Q: What does DFT-HSE06 give for a carbon substitutional on oxygen (5-fold site) in Sr2PbO4-type Cd$_2$SnO$_4$ (1 out of 16)?
A: The substitution energy is 7.59 eV.

Task: estimate the r2SCAN+D3(BJ) result for the (010) surface of BiSeI in Pnma (film 4.2 angstroms in thickness).
Answer: electron affinity 3.97 eV
Experiment gives BiSeI (Pnma) an electron affinity of 4.1 eV (film, UPS ionisation energy minus the measured optical gap).

Task: estimate the DFT-HSE06 result for a neutral phosphorus self-interstitial in In$_5$N$_2$P$_3$ in Cm (30-atom supercell, referenced to the pure elements) (remark: doubtful: it includes the strain energy of another functional's geometry).
Answer: formation energy 2.66 eV

Q: What does MS1 give for a neutral calcium vacancy defect in CaIr$_2$SiGe in I4mm (25-atom supercell, referenced to the pure elements) (remark: doubtful: it includes the strain energy of another functional's geometry)?
A: The formation energy is 3.51 eV.

Task: estimate the DFT-PBEsol result for a neutral Se interstitial in K2PbHfSe4 in P2/m (32-atom cell, from the pure elements).
Answer: formation energy 0.70 eV

Q: What does DFT-r2SCAN give for Ta$_2$Si in I4/mcm?
A: The density of states within about 0.2 eV of the Fermi level is 0.499 states/eV per atom.

Task: estimate the DFT-r2SCAN result for a bismuth substitutional on arsenic (8-fold site) in NbAs$_2$ in C2/m (1 out of 24).
Answer: calculated gap between filled and empty levels 0.000 eV

Task: estimate the PET-OMat-S (machine-learned potential) result for a neutral magnesium-on-copper antisite defect in MgYNiCu in F-43m (32-atom supercell, referenced to the pure elements).
Answer: formation energy 0.62 eV